Calculated properties

r²SCAN+rVV10 predicts that tetragonal mercury bismuth iodide Hg2BiI (P-4m2, tetragonal) (NM calculation) has a density of 7.77 g/cc, a cohesive energy of the solid of 1.37 eV/atom and a density of states at the Fermi level of 0.022 per eV per atom.
r²SCAN+U gives monoclinic Li2Mn3Si3O10 (C2/c, monoclinic) a net spin moment of 0.00 Bohr magnetons per atom.
DFT (r2SCAN) predicts that orthorhombic magnesium tin oxide MgSn2O3 (Pnma, orthorhombic) has a density of 5.47 g/cc, a formation energy with respect to competing phases of 98 meV per atom and a cohesive energy of the solid of 4.60 eV/atom.
hybrid DFT (HSE06) gives tetragonal ordered InSb0.5As0.5 (P-4m2, tetragonal) a calculated direct gap E_g^dir of 0.14 eV. Experimentally, InSb0.5As0.5 (alloy, zinc blende, F-43m) has a band gap of 0.11 eV (film, 5 K, magneto-infrared transmission).
DFT (r2SCAN) predicts that orthorhombic V20BeSi4C7(221) (Cmm2, orthorhombic) has a specific surface energy of 3.07 J m⁻².
DFT (r2SCAN) gives the (100) surface of monoclinic Rh16Pt7Cu intermetallic (Cm, monoclinic) a specific surface energy of 2.48 J m⁻².
r²SCAN+U+rVV10 predicts that BaGd2NiO5 (Immm) has a formation energy from the elements of -3.07 eV/atom.
DFT (r2SCAN) predicts that hexagonal NbSi2(11-20) has a specific surface energy of 2.18 J m⁻².
r²SCAN+rVV10 gives orthorhombic Co2(HPO2S)(HPO3)·2H2O (Pca21, orthorhombic) an interlayer sliding barrier of 13.18 meV/Å^2 and a barrier height for layer gliding (at the higher-barrier gap where there are two) of 13.18 meV/Å^2.
DFT (r2SCAN) predicts that tetragonal yttrium bismuth oxide Y4Bi2O (I4/mmm, tetragonal) has a shear modulus G of 40 GPa and a modulus of elasticity of 102 GPa.
DFT (r2SCAN) gives tetragonal Be15Sn16BP32(111) (P-4, tetragonal) a specific surface energy of 0.90 J m⁻².
r²SCANh predicts that tetragonal SrMg8Hg7Zn16S32 (P-42m, tetragonal) has a calculated band-gap energy (incl. SOC) of 2.73 eV, a density of 4.44 g/cc and a formation energy with respect to competing phases of 51 meV per atom.
DFT (r2SCAN) predicts that triclinic zinc beryllium osmium sulfide Zn7Be8OsS16 (P1, triclinic) has a density of 3.78 g/cc, a formation energy with respect to competing phases of 156 meV per atom and a cohesive energy of the solid of 3.90 eV/atom.
DFT (r2SCAN) predicts that cubic zirconium gallium carbide Zr3GaC (Pm-3m, cubic) has a density of 6.48 g/cc, a cohesive energy of the solid of 6.13 eV/atom and a density of states at the Fermi level of 0.421 per eV per atom.
r²SCAN+rVV10 gives Mg8Zn3SnTe12 (P1) a K_0 of 33 GPa.
r²SCAN+rVV10 gives orthorhombic Cu2SiSe2S (Cmc21, orthorhombic) a density of 4.97 g/cc, a formation energy with respect to competing phases of 30 meV per atom and a cohesive energy of the solid of 3.99 eV/atom.